Computed values

At the optB88-vdW level, Cu5Ge in R32 shows an atomic volume of 12.6 Å^3/atom.
At the r2SCAN meta-GGA level, Ta2C in I4/mcm shows an atomic volume of 12.9 Å^3/atom. As measured, Ta2C (P-3m1) has a volume of 13.77 Å³/atom (293 K, diffraction).
At the GGA-PBEsol level, Mn2HgS2Te in Imm2 (remark: not the ground state) shows an atomic volume of 24.9 Å^3/atom.
At the r2SCAN meta-GGA level, GaRh₆Nb in P4/mmm, tetragonal shows an atomic volume of 14.2 Å^3/atom.
According to GGA-PBEsol, Co₄SrBaO₈ in P-3, trigonal has an atomic volume of 13.9 Å^3/atom.
According to r2SCAN meta-GGA, ScBiO4 in Cmmm (+1% biaxial strain in the (010) plane) has an atomic volume of 13.2 Å^3/atom.
At the GGA-PBEsol level, HgPbSeTe in P2/m, monoclinic shows an atomic volume of 27.9 Å^3/atom.
At the r²SCAN+D3(BJ) level, Hf2Sn2S7Se in P3m1 shows an atomic volume of 23.1 Å^3/atom.
According to GGA-PBEsol, AgMg₂O₆I in R3, rhombohedral (ordering with R3 symmetry, 25% of pairs unlike) has an atomic volume of 11.2 Å^3/atom.
At the HSE06+D3 level, paraelectric thiourea (CH₄N₂S) (-1.2% [001] uniaxial strain) shows an atomic volume of 10.8 Å^3/atom. In the lab, unstrained CH4N2S (Pnma) shows a volume of 11.27 Å³/atom (diffraction).
According to PET-OMAD-S (machine-learned potential), PtNiNb₂ in Pmm2, orthorhombic (external pressure of 2 GPa) has an atomic volume of 14.9 Å^3/atom.
According to r²SCAN+D3(BJ), C₄H₁₂Sb₁₀S₈ in P-1, triclinic (external pressure of 2 GPa) has an atomic volume of 18.2 Å^3/atom.